We ran r2SCAN+rVV10 on Cl6 Er1 K1 Sn1 (P312, #149) and found that its volume is 31.0 Å³ per atom.

We ran r²SCAN on double perovskite Sr$_2$YbRuO$_6$ and found that its volume is 13.4 Å³ per atom.

We ran r2SCAN+U+rVV10 on Cl6 K1 Li1 Mo1 (Cc, #9) and found that its volume is 26.5 Å³ per atom.

We ran r²SCAN on Be1 Ce1 N3 Pu1 (P2$_1$/m, #11) and found that its volume is 13.7 Å³ per atom.

We ran r2SCAN+U on F2 Fe1 O8 P2 V1 (P$\bar{1}$, #2) and found that its volume is 11.6 Å³ per atom.

We ran r²SCAN on Li4 N2 Ra1 (I4$_1$/amd, #141) and found that its volume is 15.4 Å³ per atom.

When rock-salt EuO is calculated with r²SCAN, the volume is 16.1 Å³ per atom. In experiments on it, the volume is 17.01 Å³/atom (diffraction).

When AgAl7 (R-3m) is calculated with r²SCAN, the volume is 16.1 Å³ per atom.

We ran r2SCAN+rVV10 on K3Na3PbI8 (R-3m) and found that its volume is 39.7 Å³ per atom.

When Cd1 Ge1 Na1 (Imm2, #44) is calculated with r²SCAN, the volume is 22.4 Å³ per atom.

We ran r²SCAN on PbY2IrO8 (Cmmm) and found that its volume is 13.8 Å³ per atom.

We ran r2SCAN+U on Fr2UF8 (I4/mmm) and found that its volume is 26.9 Å³ per atom.

When Co1 Ru1 Te4 (P2$_1$/c, #14) is calculated with r²SCAN, the volume is 22.1 Å³ per atom.

We ran r2SCAN+rVV10 on NaCaNpBr6 (P-31c) and found that its volume is 33.0 Å³ per atom.

We ran r²SCAN on CoNiSb6 (C2/m) and found that its volume is 23.7 Å³ per atom.

We ran r²SCAN on Mg1 Sn4 Y4 (Pnma, #62) and found that its volume is 26.9 Å³ per atom.

We ran r2SCAN+rVV10 on Cd1 Rb1 Se3 Sm1 (Cmcm, #63) and found that its volume is 30.1 Å³ per atom.

When Fe6 Ge6 Sc1 (P6/mmm, #191) is calculated with r²SCAN, the volume is 13.8 Å³ per atom. Experiment gives it a volume of 13.66 Å³/atom (diffraction).

When Au1 Cd1 Yb1 (Pnma, #62) is calculated with r²SCAN, the volume is 22.9 Å³ per atom. When Au1 Cd1 Yb1 (Pnma) is measured, the volume is 23.12 Å³/atom (diffraction).

When N1 Ti2 Zr1 (Cmmm, #65) is calculated with r²SCAN, the volume is 15.1 Å³ per atom.

When Ir1 Zn3 (Pmmn, #59) is calculated with r²SCAN, the volume is 13.7 Å³ per atom.

We ran r²SCAN on Al1 C1 La1 Ru2 (Cmcm, #63) and found that its volume is 16.8 Å³ per atom.

We ran r2SCAN+U+rVV10 on Cl6 Cr1 Mg1 Rb1 (P312, #149) and found that its volume is 27.6 Å³ per atom.

When Al1 Np1 O6 Rh1 (P4$_2$nm, #102) is calculated with r²SCAN, the volume is 11.1 Å³ per atom.

We ran r2SCAN+rVV10 on As3 Au1 Te4 Y8 (R$\bar{3}$m, #166) and found that its volume is 26.9 Å³ per atom.

We ran r²SCAN on B4 Ru4 Y1 (P4$_2$/n, #86) and found that its volume is 12.3 Å³ per atom. Experiment gives B4 Ru4 Y1 (I41/acd) a volume of 11.56 Å³/atom (diffraction).

We ran r2SCAN+U+rVV10 on Cl7 Tl3 V1 (Cm, #8) and found that its volume is 27.8 Å³ per atom.

When CsCuNiF5 (Imma) is calculated with r2SCAN+U, the volume is 15.4 Å³ per atom.

When B1 Ni5 Sn1 (P4/mmm, #123) is calculated with r²SCAN, the volume is 11.2 Å³ per atom.

We ran r²SCAN on AgIn7 (Fm-3m) and found that its volume is 25.0 Å³ per atom.

We ran r²SCAN on La2 Rh12 Sb7 (P$\bar{3}$, #147) and found that its volume is 18.7 Å³ per atom.

When Sc2CoPdC (P4/mmm) is calculated with r²SCAN, the volume is 14.9 Å³ per atom.